DFT results

Compound & Space group & System & Theory & Remark & Bulk resistivity at room temperature [μΩ-cm] & experiment \\
\hline
Ge2 Nb1 Ta1 Zr2 & P-4m2 & - & PBEsol & - & 18 & - \\
Ag1 Cu5 & P4/mmm & - & r²SCAN & - & 2 & - \\
Ge1 Mo3 Sn1 Ti3 & R3 & - & PBEsol & doubtful & 168 & - \\
Au1 Ti1 Zr2 & P42/mmc & - & PBEsol & - & 50 & - \\
PtAlSi & F-43m & on the lattice of PtGaSi & r²SCAN & - & 10 & - \\
Au1 In3 Ti4 & P4/mmm & - & PBEsol & - & 27 & - \\
Ba1 Ga3 Pd1 & I4mm & - & PBEsol & - & 23 & - \\
YRuSi & P4/nmm & - & PBEsol & - & 40 & - \\
Ag1 In1 Zr1 & P63/mmc & - & PBEsol & - & 34 & - \\
Ag1 Mg1 Sn1 & F-43m & - & PBEsol & - & 7 & - \\
Cu2 Mg6 Pd1 & P-3m1 & - & r²SCAN & - & 6 & - \\
C1 N1 V2 & Amm2 & - & r²SCAN & - & 56 & - \\
In1 Rh3 & I4/mmm & same cell size and shape as Pd3In & PBEsol & - & 63 & - \\
HfTaNb & P3m1 & - & PBEsol & - & 52 & - \\
Al4 Ga1 Pd1 Sc1 & P4/mmm & - & r²SCAN & - & 13 & - \\
B2 ruthenium aluminide & - & +0.5% isotropic strain within the (110) plane & r²SCAN & - & 7 & unstrained RuAl (Pm-3m): resistivity = 14.3 μΩ cm (polycrystal, 300 K, van der Pauw) \\